Calculated properties

CNbTaTe (space group Imm2) by GGA-PBE => cell length a 3.198 Å, lattice constant b 3.322 Å, length of lattice vector c 12.50 Å, ρ_calc 10.35 g/cm3, average nearest-neighbour interatomic distance 2.446 Å, closest atom–atom distance 2.306 Å
Pd2GeSi (space group Pmn21) by GGA-PBE => V/N 15.8 Å³/atom
rhombohedral Sb2Se3 (space group R-3m), sheet, 1 layer by PET-MAD-S 1.6+D3(BJ) (machine-learned potential) => energy of cleavage 0.37 J/m2
titanium silicide (TiSi) (space group Cmmm), (010) slab, film 10.3 angstroms in thickness by GGA-PBE => work function Φ 3.65 eV
Cs2S3 (space group Cmc21), (100) surface, 11.4 Å film by GGA-PBEsol => electron affinity 2.83 eV
calcium beryllium germanide (CaBe2Ge2) (space group P4/nmm), (100) slab, film 6.0 angstroms in thickness by PBEsol+D3 (remark: doubtful: it includes the strain energy of another functional's geometry) => specific surface energy 1.32 J/m2
Ge3Si5 (space group P3m1), B_Si (site 3 of 5), on 1 of 20 sublattice sites by GGA-PBEsol => substitutional energy 0.77 eV
GePdPtSi (space group P21/m), (001) slab, film 6.1 angstroms in thickness by GGA-PBEsol => average nearest-neighbour interatomic distance 2.418 Å, height difference between the highest and lowest nuclei in the film 5.066 Å, closest atom–atom distance 2.368 Å
MoS3TeW, two-dimensional crystal by Stillinger-Weber (force field) => E_mix (reference: WMoS4 and WMoTe4 sheets of the same type) 23.89 meV per atom
MoSSe (space group P-6m2), Sb substituting for Se, 1 in 8 by GGA-PBE => calculated largest eigenvalue gap in the neighborhood of the Fermi level 0.407 eV, calculated ε(lowest unoccupied) − ε(highest occupied) 0.000 eV [expt.: MoSSe (P3m1): optical gap 1.78 eV (film, 1 layer, 0 K, photoluminescence of the neutral exciton)]
intermetallic ThNiIn (space group P-62m) by r²SCAN => V/N 21.4 Å³/atom
STeW (space group C2/m), two-dimensional crystal, N = 2 layers by r²SCAN => valence band maximum below the vacuum level 4.80 eV
zirconium copper silicide (Zr3Cu4Si2) (space group P31m), In_Si, on 1 of 6 sublattice sites by DFT-LDA (remark: doubtful: it includes the strain energy of another functional's geometry) => substitutional energy 1.92 eV
calcium manganese phosphide (CaMn2P2) (space group P-3m1), (11-20) slab, film 3.7 angstroms in thickness by r²SCAN (remark: doubtful: it includes the strain energy of another functional's geometry) => specific surface energy 0.98 J/m2
gallium aluminum oxide (GaAl3O6) (space group R3), Si_Al (site 1 of 3), on 1 of 12 sublattice sites by r²SCAN (remark: doubtful: it includes the strain energy of another functional's geometry) => substitutional energy 4.95 eV
Ge2STe (space group Cm), (010) surface, 6.0 Å film by GGA-PBE => average nearest-neighbour interatomic distance 2.508 Å, height difference between the highest and lowest nuclei in the film 4.192 Å, closest atom–atom distance 2.225 Å
intermetallic Ir3Rh (space group I4/mmm), (100) slab, film 5.7 angstroms in thickness by GGA-PBEsol => average nearest-neighbour interatomic distance 2.631 Å, height difference between the highest and lowest nuclei in the film 3.701 Å, closest atom–atom distance 2.616 Å
ST12 Si by GGA-PBE => calculated band gap E_g 1.12 eV [expt.: Si (Fd-3m): band gap 1.1 eV (bulk)]
CuAu-ordered InGaSb2 (space group P-4m2), neutral Sb-on-Ga antisite, 32-atom cell by GGA-PBEsol (remark: doubtful) => M_tot per cell 0.476 Bohr magnetons, highest spin magnetic moment among all atomic sites 0.032 Bohr magnetons
In2PSb (space group P3m1), (11-20) surface, 8.9 Å film by GGA-PBE => specific surface energy 0.29 J/m2
cobalt nickel silicide (CoNiSi4) (space group C2/m), (001) slab, film 6.4 angstroms in thickness by WC => DOS within ~0.2 eV of E_F 0.405 states/eV per atom
vanadium tin sulfide (VSn3S8) (space group P-3m1), two-dimensional crystal, N = 2 layers by PBE+D3(BJ) => net magnetic moment μ 0.08 Bohr magnetons per atom
orthorhombic Br3CsPb, (010) slab, film 4.5 angstroms in thickness by HSE => electron affinity 2.30 eV
copper indium gallium selenide (Cu2InGaSe4) (space group I-4), Mg_Cu (site 1 of 2), on 1 of 8 sublattice sites by GGA-PBEsol => substitutional energy -0.84 eV
AuGe2SbTe5 (space group P3m1) by SevenNet-0 (machine-learned potential) => ΔE_f -0.12 eV atom⁻¹
Ca2NH (space group P-3m1), neutral H vacancy, 36-atom cell by GGA-PBE => calculated largest eigenvalue gap in the neighborhood of the Fermi level 0.354 eV, calculated ε(lowest unoccupied) − ε(highest occupied) 0.292 eV
hafnium zirconium oxide (HfZrO4) (space group Pmmn), (010) slab, film 7.2 angstroms in thickness by r²SCAN => valence band maximum below the vacuum level 6.25 eV
potassium yttrium sulfide (KYS2) (space group R-3m), (11-20) slab, film 6.1 angstroms in thickness by r2SCAN+D3(BJ) => electron affinity 2.29 eV
AlAsGaP (space group Pmm2), neutral O_i, supercell of 32 atoms by DFT-LDA => calculated largest eigenvalue gap in the neighborhood of the Fermi level 1.249 eV, calculated ε(lowest unoccupied) − ε(highest occupied) 1.249 eV
ZrNi4As2 (space group P42/mnm) by GGA-PBEsol => DOS within ~0.4 eV of E_F 0.721 states/eV per atom
O2Si (space group Pna21), (010) slab, film 14.1 angstroms in thickness by GGA-PBEsol => average nearest-neighbour interatomic distance 1.603 Å, height difference between the highest and lowest nuclei in the film 13.10 Å, closest atom–atom distance 1.525 Å
CdMg3SSeTe2 (space group Pmm2) by GLLB-SC (remark: doubtful) => harmonic mean of the directional hole effective masses 0.674 m_e